Simulation summary

YScIn2N4 (space group R-3m); MACE-MPA-0 (machine-learned potential) (remark: without LO-TO splitting); highest zone-center phonon frequency: 491 cm⁻¹
tetragonal CsZn4BiAs2 (space group P4/mmm), [001] axis strained by +2%, remaining dimensions unchanged; PET-OMat-S (machine-learned potential) (remark: without LO-TO splitting); highest zone-center phonon frequency: 202 cm⁻¹
trigonal Ga3BN3P (space group P3m1); r2SCAN (remark: without LO-TO splitting); highest zone-center phonon frequency: 898 cm⁻¹
Zr2As (space group I4/mmm), +1% uniaxial strain along [001]; PET-OMAD-S (machine-learned potential) (remark: without LO-TO splitting); highest zone-center phonon frequency: 281 cm⁻¹
Ag4Al3 (space group Immm), -1% biaxial strain in the (001) plane; PBEsol (remark: without LO-TO splitting); highest zone-center phonon frequency: 284 cm⁻¹
tetragonal Sc2AgSi2 (space group P4/mbm); PET-OMAD-S (machine-learned potential) (remark: without LO-TO splitting); highest zone-center phonon frequency: 429 cm⁻¹
TaNb3V4Al4 (space group Pmm2), +1% biaxial strain in the (001) plane, other dimensions held; PET-MAD-S 1.6 (machine-learned potential) (remark: without LO-TO splitting); highest zone-center phonon frequency: 502 cm⁻¹
tetragonal magnesium germanium phosphide (MgGeP2) (space group P-4m2), -1% uniaxial deformation along [100]; PBEsol (remark: without LO-TO splitting); highest zone-center phonon frequency: 389 cm⁻¹
tetragonal LaYS2 (space group P4/mmm); SOGGA11 (remark: without LO-TO splitting); highest zone-center phonon frequency: 294 cm⁻¹
trigonal SnVS3Se (space group P3m1), lattice fixed to that of SnTaS3Se; rVV10 (remark: without LO-TO splitting); highest zone-center phonon frequency: 322 cm⁻¹
orthorhombic BaAg2MoS4 (space group I222); r2SCAN (remark: not the ground state; without LO-TO splitting); highest zone-center phonon frequency: 379 cm⁻¹
Ag2PS3 (space group Imm2); PBEsol (remark: without LO-TO splitting); highest zone-center phonon frequency: 477 cm⁻¹
kawazulite (Bi2Te2Se), -3% uniaxial deformation along [1-100]; r2SCAN+D3(BJ) (remark: without LO-TO splitting); highest zone-center phonon frequency: 158 cm⁻¹ [experiment: unstrained Bi2Te2Se (ordered tetradymite, quintuple layers Te-Bi-Se-Bi-Te, R-3m): highest zone-centre phonon 154.6 cm⁻¹ (single crystal, 10 K, Raman scattering)]
orthorhombic TaMoCo2 (space group Cmmm); r2SCAN (remark: without LO-TO splitting); highest zone-center phonon frequency: 264 cm⁻¹
rhombohedral CaIn2TiO6 (space group R3); PBEsol (remark: without LO-TO splitting); highest zone-center phonon frequency: 631 cm⁻¹
tetragonal Hf4TaW3Si4 (space group I-42m), biaxial ε_∥ = -0.75%, (001) plane; r2SCAN (remark: without LO-TO splitting); highest zone-center phonon frequency: 380 cm⁻¹
orthorhombic Nb2BC (space group Amm2); HSE06 (remark: without LO-TO splitting); highest zone-center phonon frequency: 623 cm⁻¹
cubic CaTiO3 (space group Pm-3m); HSE06 (remark: without LO-TO splitting); highest zone-center phonon frequency: 587 cm⁻¹
cubic Ba2SrSO6 (space group Fm-3m), at 3 GPa; r2SCAN (remark: without LO-TO splitting); highest zone-center phonon frequency: 766 cm⁻¹
orthorhombic HRhSe2 (space group Pmn2_1), lattice fixed to that of HRhS2; rVV10 (remark: without LO-TO splitting); highest zone-center phonon frequency: 2150 cm⁻¹
orthorhombic Ga2AlSb3 (space group Pmm2); r2SCAN (remark: without LO-TO splitting); highest zone-center phonon frequency: 326 cm⁻¹
tetragonal SrPdTe (space group I4_1md); r2SCAN (remark: without LO-TO splitting); highest zone-center phonon frequency: 169 cm⁻¹
α-zirconium nitride chloride (space group Pmmn); rev-vdW-DF2 (remark: without LO-TO splitting); highest zone-center phonon frequency: 645 cm⁻¹ [experiment: ZrNCl (R-3m): highest zone-centre phonon 601 cm⁻¹ (Raman scattering)]
cubic W2ZnO4 (space group Fd-3m), biaxial ε_∥ = -2.25%, (111) plane; r2SCAN (remark: without LO-TO splitting); highest zone-center phonon frequency: 755 cm⁻¹